First-principles data

Task: estimate the PBEsol result for FeCuMg2O3Se (#129) (remark: doubtful: a reported test of magnetic order or of stability may not show what is said of it).
Answer: magnetic moment per atom 0.4 Bohr magnetons per atom

Q: What does SCAN+rVV10 give for cubic perovskite CaNbO3 (Pm-3m)?
A: The electronic DOS in a window of about ±0.2 eV centered on the Fermi energy is 0.235 states/eV per atom.

Task: estimate the GW (G0W0@PBE) result for galena (PbS) (Fm-3m).
Answer: calculated smallest direct gap 0.763 eV
Measurements on it find a smallest direct gap of 0.41 eV (rocksalt, 300 K, direct).

Task: estimate the MACE-MPA-0 (machine-learned potential) result for MnIr4 (#166) (remark: not the ground state).
Answer: G_VRH 159.4 GPa, Hill-averaged Young's modulus 406.8 GPa, elastic modulus C11 544.8 GPa, elastic modulus C12 193.5 GPa, elastic modulus C13 175.4 GPa and elastic modulus C33 551.2 GPa

Task: estimate the SevenNet-l3i5 (machine-learned potential) result for Mg5Na (#191) (cell parameters taken from SrMg5).
Answer: elastic modulus C44 13.22 GPa, Poisson's ratio from the Hill-averaged bulk and shear moduli 0.274, longitudinal acoustic velocity (polycrystalline average) 5.213 km s⁻¹, transverse sound velocity v_t of the polycrystalline aggregate 2.911 km s⁻¹ and elastic Debye temperature θ_D 317.8 K

Task: estimate the PBEsol result for Sr3BaS4 (#123).
Answer: atomic volume 28 Å3/atom

Task: estimate the SevenNet-l3i5 (machine-learned potential) result for CdAu5 (#189) (remark: without LO-TO splitting).
Answer: ω_max(Γ) 120 cm^-1

Q: What does r2SCAN give for Mn2GeSe4 (#121) (uniaxially strained by -0.8% along [001]) (remark: doubtful: it relaxed to a cell whose proportions differ from the given one's by over 8%)?
A: The orientationally averaged effective hole mass (harmonic average) is 1.862 m0, the maximum local spin moment is 4.352 μ_B, the orbital magnetic moment of the most magnetic element is 0.007 μ_B, the E_strained − E_unstrained is 0.086 meV/atom and the uniaxial stress σ (positive in tension) is -0.135 GPa.

Q: What does PBEsol give for Ta2Ca3NaO9 (#164)?
A: The atomic volume is 13 Å3/atom.

Task: estimate the PBEsol result for Ti3Pt2Si4 (#156).
Answer: calculated band gap 0.0 eV

Task: estimate the SCAN+rVV10 result for C8H9NOS (#2) (under an applied pressure of 4.5 GPa) (remark: doubtful).
Answer: electron band mass 2.78 m0

Q: What does r2SCAN give for PdZr2Si2 (#71) (+3% axial strain along [010] at fixed cross-section)?
A: The electronic DOS in a window of about ±0.2 eV centered on the Fermi energy is 0.584 states/eV per atom, the E_strained − E_unstrained is 12.20 meV/atom and the uniaxial stress σ (positive in tension) is 7.407 GPa.

Task: estimate the r2SCAN result for WSiC2 (R3m).
Answer: electronic DOS in a window of about ±0.2 eV centered on the Fermi energy 0.391 states/eV per atom and average v_F 3.486 10⁵ m/s

Q: What does PBEsol give for Cd2RbCsSbP (#164)?
A: The ρ_calc is 4.785 g/cm³, the average nearest-neighbour interatomic distance is 3.051 Å, the lattice parameter a is 4.635 Å, the c-axis lattice parameter is 22.23 Å and the mean bond length between the Cd site and its 3 nearest neighbours is 2.677 Å.

Task: estimate the r2SCAN result for Si4GeSn3 (#156) (+0.8% (0001) biaxial strain).
Answer: lattice strain Δd/d_0 of the (0001) planes -0.305 %

Task: estimate the LDA result for ReTa4Te10 (#8) (+2% (001) biaxial strain).
Answer: electronic DOS in a window of about ±0.4 eV centered on the Fermi energy 0.545 states/eV per atom

Q: What does r2SCAN give for In7Te10 (#155) (+0.75% (0001) biaxial strain)?
A: The E_strained − E_unstrained is 0.326 meV/atom and the average in-plane stress (tensile positive) is 0.209 GPa.

Q: What does r2SCAN-L give for Co8Fe (#139) (uniaxially strained by +2% along [100])?
A: The magnetic moment per atom is 1.8 Bohr magnetons per atom.

Task: estimate the r2SCAN result for covellite copper monosulfide (#194).
Answer: electronic DOS in a window of about ±0.4 eV centered on the Fermi energy 0.320 states/eV per atom

Task: estimate the r2SCAN result for AlKTe2 (#15).
Answer: G_VRH 6.99 GPa, Hill-averaged Young's modulus 17.93 GPa, Poisson's ratio from the Hill-averaged bulk and shear moduli 0.284, longitudinal acoustic velocity (polycrystalline average) 2.543 km s⁻¹ and transverse sound velocity v_t of the polycrystalline aggregate 1.397 km s⁻¹

Q: What does PBEsol give for La6SbBi5 (#12)?
A: The atomic volume is 35 Å3/atom.

Task: estimate the r2SCAN+D3(BJ) result for carbon dioxide (#136).
Answer: elastic modulus C33 14.75 GPa, elastic modulus C44 8.46 GPa and Poisson's ratio from the Hill-averaged bulk and shear moduli 0.284
In experiments on CO2 (Pa-3), the Poisson's ratio is 0.26 (80 K).

Q: What does r2SCAN give for hcp niobium metal?
A: The atomic volume is 19 Å3/atom.
As measured, Nb (Im-3m) has a volume of 18.07 Å³/atom (diffraction).

Task: estimate the PET-OMAD-S (machine-learned potential) result for LiPt4Sc5 (#123) (ε_biax = -2.4% in the (001) plane, all other strains zero).
Answer: E_strained − E_unstrained 15.00 meV/atom and average in-plane stress (tensile positive) -5.911 GPa

Q: What does PBEsol give for Ga2Y2ScN5 (#44)?
A: The bulk elastic modulus is 140 GPa.

Task: estimate the r2SCAN+rVV10 result for Au6PtMg (#139).
Answer: electronic DOS in a window of about ±0.2 eV centered on the Fermi energy 0.294 states/eV per atom

Q: What does r2SCAN give for Co10WNb (#149)?
A: The calculated band gap is 0.0 eV.

Task: estimate the MACE-MPA-0 (machine-learned potential) result for Sn4NiCuZrHf (#25) (remark: without LO-TO splitting).
Answer: ω_max(Γ) 197 cm^-1

Task: estimate the MS-B86bl result for Pt4Ag2InGa (P4/mmm) (+1% biaxial strain in the (001) plane).
Answer: electronic DOS in a window of about ±0.4 eV centered on the Fermi energy 0.285 states/eV per atom

Task: estimate the HSEsol result for a free-standing 2D crystal of GeBiSbTe4 (in-plane ε_xx = ε_yy = +2.4%) (remark: doubtful).
Answer: electron affinity 5.4 eV

Q: What does SevenNet-l3i5 (machine-learned potential) give for K3SeO4F (#140)?
A: The formation energy is -1.7 eV atom⁻¹.

Q: What does rev-vdW-DF2 give for Sn2S3Se (#12) (remark: doubtful: it relaxed to a cell whose proportions differ from the given one's by over 8%)?
A: The calculated band gap is 0.9 eV.